Calculated properties

Task: estimate the SOGGA result for AlNbO4 in P2/c.
Answer: mean electron mass 1.31 electron masses

Q: What does PBEsol+SOC give for InSn in P4/mmm, No. 123?
A: The volume is 26.1 Å³ per atom.

Task: estimate the PET-MAD-S 1.6+D3(BJ) (machine-learned potential) result for hexagonal WSi2 in P6222 (-1% biaxial strain in the (10-10) plane) (remark: without LO-TO splitting).
Answer: top optical phonon 459 cm⁻¹
When WSi2 (I4/mmm) is measured, the highest zone-centre phonon is 450 cm⁻¹ (film, Raman scattering).

Task: estimate the r2SCAN result for GaAl₂N₃ in I4/mmm, No. 139 (biaxially strained by +1.6% in the (001) plane, cell otherwise fixed).
Answer: energy relative to the unstrained cell 7.741 meV/atom and mean in-plane stress, positive in tension 8.943 GPa

Task: estimate the HSE06 result for SnSi7C2Ge6 in Imm2.
Answer: energy of formation 0.38 eV per atom

Q: What does mTASK give for SrMg₂Ti₂O₇ in Imm2, No. 44 (-3% [100] uniaxial strain, lateral dimensions fixed)?
A: The computed band gap is 3.35 eV.

Q: What does PET-OMat-S (machine-learned potential) give for InAl₃SbAs₃ in P3m1, No. 156 ((101̄0) plane strained biaxially by -3%)?
A: The energy relative to the unstrained cell is 17.41 meV/atom and the mean in-plane stress, positive in tension is -3.533 GPa.

Q: What does PBEsol give for V₂Se₅ in C2/c, No. 15?
A: The net moment is 0.21 μB per atom.

Q: What does r2SCAN give for ZnAlPS in R3m, No. 160 ((101̄0) plane strained biaxially by -1%)?
A: The energy relative to the unstrained cell is 2.113 meV/atom and the mean in-plane stress, positive in tension is -1.661 GPa.

Task: estimate the r2SCAN result for Ni₃PdIn₈ in Pm3̄m, No. 221.
Answer: energy of formation -0.26 eV per atom

Task: estimate the r2SCAN result for TiSSe in Pnma.
Answer: density 4.019 g/cm³, mean distance to the nearest neighbour 2.460 Å, lattice constant a 11.90 Å, lattice constant b 3.510 Å, lattice constant c 6.288 Å and mean distance from the Ti site to its 7 nearest neighbours 2.649 Å

Task: estimate the vdW-DF-C09 result for Al₂B₃P₄As in R3m, No. 160.
Answer: mean electron mass 0.38 electron masses